formula; symmetry; system; method; computed band gap [eV]; expt.
Ge2CO6; #21; -; PW91; 3.39; -
WMoS2Te2; #187; +1% (10-10) biaxial strain, out-of-plane dimension fixed; DFT-PBE; 0.00; -
ordered Ge1.5Si1.5N4; #5; biaxially strained by +1.5% in the (010) plane; DFT-PBE; 2.49; -
ordered Ga0.75Al0.25As; #121; +3% uniaxial deformation along [100]; SCAN; 0.92; Ga0.75Al0.25As (alloy, F-43m): band gap = 1.81 eV (film, 300 K, direct, reflectivity)
Al3Sb2As; P3m1; -; r2SCAN+D3(BJ); 0.93; -
purple gold (AuAl2); -; -; revPBE+D3(BJ); 0.00; band gap = 0 eV (a metal, no gap)
ordered In1.5Al0.5O3; #146; biaxially strained by +0.8% in the (0001) plane; HSE06@PBE; 2.97; -
Bi2Te3; #166; -; GW (G0W0 from PBEsol); 0.46; band gap = 0.14 eV (rhombohedral, ceramic, 300 K, FTIR optical absorption)
YScAlN3; #107; -; revPBE; 0.49; -
SiO2; #33; biaxially strained by -1.5% in the (001) plane; PBE+D3(BJ); 5.67; unstrained SiO2 (amorphous, fused silica): band gap = 8.9 eV
HfCl4; #13; -; GW (G0W0 from PBE); 6.43; -
Hf2Zr3C5; R-3m; +1% biaxial strain in the (10-10) plane, other dimensions held; RPBE; 0.00; -
LuTaPtZn; P4mm; -; DFT-r2SCAN; 0.00; -
InTe; #187; -; PBE0@PBE; 1.35; InTe (I4/mcm): band gap = 0.22 eV (polycrystal, optical absorption)
BaPd2SbBi; #25; +2.4% (001) biaxial strain, out-of-plane dimension fixed; WC; 0.00; -
La4InSnPb4; #83; -; DFT-r2SCAN; 0.00; -
ZrLi; #221; -; AM05; 0.00; -
ordered Mg0.5Zn0.5O; #166; +1% uniaxial deformation along [11-20]; HSE06+D3(BJ); 4.00; Mg0.5Zn0.5O (alloy): band gap = 4.5 eV (film, metastable solid solution)
RuRhAl2; #225; -; DFT-PBE; 0.00; -
ordered Sn0.125Si0.375Ge0.5; #156; sheared by +1.5% between the [0001] and [1-100] axes; GFN1-xTB (tight binding); 0.00; -
AlN; -; -; revPBE+D3(BJ); 4.76; band gap = 6.0 eV (direct)
RuSeTe; Pmn21; -; HSE06@PBE; 1.13; -
Rb2SnGeI6; P4/mmm; -; DFT-HSE06; 0.18; -
WAl3N4; #187; -; MS2; 0.00; -